Simulation summary

r2SCAN+D3(BJ) gives Re₃S₆Se₂Sn [P3m1, no. 156] (remark: without LO-TO splitting) a highest zone-center phonon frequency of 410 cm-1. MACE-MPA-0 (machine-learned potential) predicts that ordered Pt₄CuZn₀.₅Hg₀.₅ [I4/mmm, no. 139] (remark: without LO-TO splitting) has a highest zone-center phonon frequency of 197 cm-1. PET-MAD-S 1.6 (machine-learned potential) predicts that O₆Ru₂Sr [P3̄1m, no. 162] ((101̄0) biaxial strain, ε = -0.8%) (remark: without LO-TO splitting) has a highest zone-center phonon frequency of 651 cm-1. Experiment gives unstrained O6Ru2Sr (layered hexagonal, Ru honeycomb, P-31m) a highest zone-centre phonon of 632.5 cm⁻¹ (powder, 300 K, polarized Raman). DFT (PBEsol) predicts that CoMoCu [P4/nmm] (on the lattice of TiMoCu) (remark: without LO-TO splitting) has a highest zone-center phonon frequency of 228 cm-1. PET-MAD-S 1.6 (machine-learned potential) gives Ir₂VZn [P4/mmm, no. 123] (at 8 gigapascals) (remark: without LO-TO splitting) a highest zone-center phonon frequency of 318 cm-1. BEEF-vdW gives AsClTe [P3m1, no. 156] (remark: without LO-TO splitting) a highest zone-center phonon frequency of 235 cm-1. MACE-MPA-0 (machine-learned potential) predicts that CaLa₂O₆Si [R3̄, no. 148] (remark: without LO-TO splitting) has a highest zone-center phonon frequency of 677 cm-1. PET-OMat-S (machine-learned potential) gives InPt₂Zn [Pmm2, no. 25] (at the lattice parameters of MgPt₂In) (remark: without LO-TO splitting) a highest zone-center phonon frequency of 165 cm-1. DFT (PBEsol) gives Ge₂HfO₈Sn [Cmmm, no. 65] (remark: without LO-TO splitting) a highest zone-center phonon frequency of 792 cm-1. SOGGA gives BIn₃N₄ [P4̄3m, no. 215] (remark: without LO-TO splitting) a highest zone-center phonon frequency of 693 cm-1. SevenNet-0 (machine-learned potential) predicts that Ba₃Hf₂O₉Zr [P3̄m1, no. 164] (remark: without LO-TO splitting) has a highest zone-center phonon frequency of 759 cm-1. PET-OMAD-S+D3(BJ) (machine-learned potential) gives AuBrCO [Pmn2₁, no. 31] (at the lattice parameters of CuCOBr) (remark: without LO-TO splitting) a highest zone-center phonon frequency of 2091 cm-1. DFT (PBEsol) gives anatase-type NOTa (under biaxial strain of +1.5% in the (001) plane, other dimensions fixed) (remark: without LO-TO splitting) a highest zone-center phonon frequency of 770 cm-1. As measured, unstrained NOTa (P21/c) has a highest zone-centre phonon of 835 cm⁻¹ (powder, Raman at ambient conditions). BLYP+D3(BJ) gives HgO [P3₂21, no. 154] (remark: without LO-TO splitting) a highest zone-center phonon frequency of 550 cm-1. DFT-LDA gives Si₅Sn [P2/m, no. 10] (remark: without LO-TO splitting) a highest zone-center phonon frequency of 495 cm-1. r2SCAN+D3(BJ) predicts that Bi₄Se₃ [R3̄m, no. 166] (remark: without LO-TO splitting) has a highest zone-center phonon frequency of 170 cm-1. r2SCAN meta-GGA gives AuCoPSr₂ [P4/mmm, no. 123] (remark: without LO-TO splitting) a highest zone-center phonon frequency of 622 cm-1. r2SCAN meta-GGA predicts that CsI₃Na₂ [P3̄m1, no. 164] (remark: without LO-TO splitting) has a highest zone-center phonon frequency of 156 cm-1. HSE06 hybrid DFT gives BaCdP₂Sr [Cmc2₁, no. 36] (at the lattice parameters of BaSrZnP₂) (remark: without LO-TO splitting) a highest zone-center phonon frequency of 284 cm-1. r2SCAN meta-GGA predicts that CdMgPd₃Si [R3m, no. 160] (uniaxial [11̄00] strain of -1.6%) (remark: without LO-TO splitting) has a highest zone-center phonon frequency of 356 cm-1. r2SCAN meta-GGA predicts that As₃In₆PSb₂ [P4̄m2, no. 115] (remark: without LO-TO splitting) has a highest zone-center phonon frequency of 290 cm-1. r2SCAN meta-GGA predicts that AsISr₂ [R3̄m, no. 166] (remark: without LO-TO splitting) has a highest zone-center phonon frequency of 153 cm-1. r2SCAN meta-GGA predicts that ordered Ca₂NCl₀.₅I₀.₅ [P6̄m2, no. 187] (under uniaxial strain of -3% in the [112̄0] direction, other dimensions fixed) (remark: without LO-TO splitting) has a highest zone-center phonon frequency of 513 cm-1. DFT (PBEsol) predicts that Pt2Mo-type Ni₂V (remark: without LO-TO splitting) has a highest zone-center phonon frequency of 279 cm-1.